Calculated properties

| compound | symmetry | case | theory | remark | result | observed |
|---|---|---|---|---|---|---|
| wolframite-type FeVO4 | - | neutral vanadium-on-iron antisite defect, 24-atom cell, from the pure elements | r²SCAN | not the ground state | defect formation enthalpy ΔH_f -2.75 eV | - |
| Mo1 Nb3 Ru1(0 0 1) surface | Cmcm, #63 | 9.0 Å film | vdW-DF-cx | doubtful: it includes the strain energy of another functional's geometry | γ_surf 3.00 J/m² | - |
| GdOCl | P4/nmm | Se substituting for Cl, 1 in 8 | PBEsol | - | ΔE_sub 3.17 eV | - |
| Se2F | P1 | Cl substituting for Se (site 4 of 4), 6.25% Cl | r2SCAN+D3(BJ) | - | unit-cell edge length a 4.882 Å; unit-cell parameter b 5.472 Å; lattice constant c 6.222 Å; mean dopant–neighbour distance over the 2 closest atoms 2.596 Å; atomic volume change ΔΩ/Ω_0 1.876 % | - |
| Al5 V1(10-10) surface | P6_322, #182 | 4.2 Å film | r²SCAN | - | mean distance to the closest neighbouring atom 2.679 Å; height difference between the highest and lowest nuclei in the film 2.863 Å; minimum interatomic distance 2.670 Å | - |
| B2 Ir2 Tb1(0 1 0) surface | Fddd, #70 | 4.6 Å film | PBEsol | - | electronic density of states near the Fermi level (within about 0.2 eV) 1.938 states/eV per atom; electron spin polarization in an energy window around E_F -67.58 %; largest atomic spin magnetic moment 5.732 μB | - |
| Ge2 S3 Sb1 | P-1, #2 | neutral sulfur vacancy (V_S) (next to 1 Ge and 2 Sb), 36-atom cell | r2SCAN+rVV10 | - | electronic density of states near the Fermi level (within about 0.4 eV) 0.197 states/eV per atom | - |
| Bi1 Se3 Si1 | R-3, #148 | substitutional indium impurity at the silicon site (In_Si), 1 in 6 | HSE06+D3(BJ) | - | calculated maximum bandgap in the neighbourhood of the Fermi energy 0.663 eV; calculated gap between the highest occupied and lowest unoccupied levels 0.000 eV | - |
| Ba1 Nb3 O6 Ta1 | I4/mmm, #139 | - | r²SCAN | - | formation energy per atom -2.72 eV atom⁻¹ | - |
| Cu1 Pd1 Sn4 | Fmmm, #69 | neutral palladium vacancy (V_Pd), 24-atom cell | BEEF-vdW | - | electronic density of states near the Fermi level (within about 0.4 eV) 0.429 states/eV per atom | - |
| C1 Cs1 | Pnma, #62 | - | HSE06 | - | unit-cell edge length a 9.659 Å; unit-cell parameter b 5.035 Å; lattice constant c 10.47 Å | a = 9.545, b = 5.001, c = 10.374 Å (on the paper's own axes) |
| Ca4Pd2Au | R-3m | neutral Pd vacancy, 28-atom cell | PBEsol | - | electronic density of states near the Fermi level (within about 0.4 eV) 0.554 states/eV per atom | - |
| Bi1 O1 Sc2 | P4/nmm, #129 | - | r2SCAN+rVV10 | - | electronic density of states near the Fermi level (within about 0.2 eV) 0.433 states/eV per atom | - |
| Cu1 Ga4 Rh3 | I4/mmm, #139 | - | r²SCAN | - | calculated energy gap 0.00 eV | - |
| Bi2 La3 Te1(11-20) surface | P-3m1, #164 | 9.2 Å film | PBEsol | - | γ_surf 0.92 J/m² | - |
| scheelite-type SrWO4 | - | substitutional hafnium impurity at the tungsten site (Hf_W), 12.5% Hf | r²SCAN | - | unit-cell edge length a 5.453 Å; lattice constant c 11.91 Å; mean dopant–neighbour distance over the 4 closest atoms 1.961 Å; atomic volume change ΔΩ/Ω_0 0.574 % | - |
| In5 Pt1(1 0 0) surface | I4/mcm, #140 | 7.0 Å film | HISS | - | electronic density of states near the Fermi level (within about 0.2 eV) 0.333 states/eV per atom | - |
| O4 Ti1 V1(0 1 0) surface | Imm2, #44 | 7.5 Å film | HSE06 | - | largest atomic spin magnetic moment 0.836 μB | - |
| Cu1 In1 Mg1 Ti1(1 1 0) surface | P4mm, #99 | 6.4 Å film | r²SCAN | - | γ_surf 1.18 J/m² | - |
| Au1 Cu8 Ni2(0 0 1) surface | C2/m, #12 | 11.0 Å film | vdW-DF3-opt1 | - | electronic density of states near the Fermi level (within about 0.2 eV) 0.469 states/eV per atom | - |
| BaSi4O9 | P-6c2 | Be substituting for Si (4-fold site), 1 in 8 | r²SCAN | - | ΔE_sub 5.43 eV | - |
| K2 Li2 S4 Th1(0 1 0) surface | C2/m, #12 | 8.2 Å film | HSE06 | - | calculated energy gap 2.45 eV | - |
| SrAgO2 | P4/mmm | - | vdW-DF | - | cell volume per atom 16.0 Å^3/atom | - |
| Al1 As7 Ga6 | C2, #5 | neutral aluminum-on-gallium antisite defect (Al_Ga) (site 2 of 3), 56-atom cell, from the pure elements | r²SCAN | - | defect formation enthalpy ΔH_f -0.34 eV | - |
| B4 C1 O4 | - | (110)-cut slab, about 12 Å thick (on the ordered crystal's own axes), with Se for the outermost O | BLYP | - | ionization potential (IP) 5.01 eV | - |
| Ag3 As1 O4 | P-43n, #218 | substitutional sodium impurity at the arsenic site (Na_As), 1 in 4 | r²SCAN | - | unit-cell edge length a 6.085 Å; mean dopant–neighbour distance over the 4 closest atoms 2.175 Å; atomic volume change ΔΩ/Ω_0 -2.639 % | - |
| Cs2 Pd1 Te2(1 0 0) surface | Immm, #71 | 8.1 Å film | r²SCAN | - | γ_surf 0.45 J/m² | - |
| ordered MoSe0.5Te1.5 | P2/m, #10 | nanosheet, 4 layers | r2SCAN+rVV10 | - | ionization potential (IP) 5.04 eV | - |
| S1 V1 | P-6m2, #187 | neutral interstitial boron (B_i), 36-atom cell, S-rich | HSE06 | doubtful: it includes the strain energy of another functional's geometry | defect formation enthalpy ΔH_f 4.07 eV | - |
| Li1 Nb1 O6 Sc2 | R3, #146 | substitutional tungsten impurity at the niobium site (W_Nb), 1 in 4 | r2SCAN+D3(BJ)-ATM | doubtful: differences from other cells or methods may come from unequal k-meshes, smearings or other settings | largest atomic spin magnetic moment 0.406 μB | - |
| Al2 As3 B4 P1 Sb2 | Cm, #8 | - | HSE06 | - | formation energy per atom -0.01 eV atom⁻¹ | - |
| Zr2PtPdGa2 | P-6m2 | - | optPBE-vdW | - | electronic density of states near the Fermi level (within about 0.2 eV) 0.616 states/eV per atom | - |